* orthorhombic aluminum tungstate: PBEsol (remark: without LO-TO splitting) ω_max(Γ) 1039 cm-1
* rock-salt KBr [Fm-3m]: vdW-DF3-opt2 (remark: without LO-TO splitting) ω_max(Γ) 122 cm-1; vs experiment: KBr (Fm-3m): highest zone-centre phonon = 115 cm⁻¹ (film, far-infrared transmission)
* rocksalt sodium bromide [Fm3̄m, cubic]: BEEF-vdW (remark: without LO-TO splitting) ω_max(Γ) 128 cm-1; vs experiment: NaBr (Fm-3m): highest zone-centre phonon = 135 cm⁻¹ (film, far-infrared transmission)
* anosovite-type tantalum(V) nitride: BLYP (remark: without LO-TO splitting) ω_max(Γ) 845 cm-1; vs experiment: Ta3N5 (orthorhombic Ta3N5, Cmcm): highest zone-centre phonon = 910 cm⁻¹ (film, 300 K, Raman spectroscopy)
* pyrochlore yttrium dititanate: revPBE (remark: without LO-TO splitting) ω_max(Γ) 737 cm-1
* KI [Fm-3m]: HSE06 (remark: without LO-TO splitting) ω_max(Γ) 91 cm-1; vs experiment: KI (Fm-3m): highest zone-centre phonon = 101 cm⁻¹ (film, far-infrared transmission)
* LiYF4 [I41/a]: PBE+D3 (remark: without LO-TO splitting) ω_max(Γ) 457 cm-1; vs experiment: highest zone-centre phonon = 447 cm⁻¹ (Raman)
* spinel mercury chromium sulfide: rev-vdW-DF2 (remark: without LO-TO splitting) ω_max(Γ) 370 cm-1